* ordered Hf0.5Zr0.25Ti0.25O2 [C222], ε_biax = +0.5% in the (001) plane: PBEsol volume 13.4 Å³/atom
* In3GaAl2Sb6 [P-4m2], +1% biaxial strain in the (001) plane: MACE-MPA-0 (machine-learned potential) volume 33.1 Å³/atom
* Cd4SeTe3 [R3m], at 6 GPa: PET-OMat-S+D3(BJ) (machine-learned potential) volume 29.7 Å³/atom
* CsAlSeTe [Fmmm], uniaxially strained by +1.5% along [010]: PET-MAD-S 1.6 (machine-learned potential) volume 34.8 Å³/atom
* ordered AlP0.375As0.625 [R3m], ε_biax = +1% in the (0001) plane: PET-OMAD-S (machine-learned potential) volume 22.3 Å³/atom
* 1T-rhodium ditelluride [P-3m1], ε_biax = +1.2% in the (0001) plane: PET-MAD-S 1.6 (machine-learned potential) volume 24.9 Å³/atom [experiment: unstrained RhTe2 (Pa-3): volume = 22.27 Å³/atom (diffraction)]
* TiWC2 [Pmm2]: PBEsol volume 10.4 Å³/atom
* VAl2O4F [P32]: PBE+U volume 12.0 Å³/atom